Compound & Symmetry & Case & Theory & Theoretical bandgap [eV] & experimental value \\
\hline
CuSe$_{2}$ & P6$_{3}$/mmc & (0001) facet, thickness t = 9.7 Å & SCAN+rVV10 & 0.0 & bulk CuSe2 (Pa-3): band gap = 0 eV (a metal, no gap) \\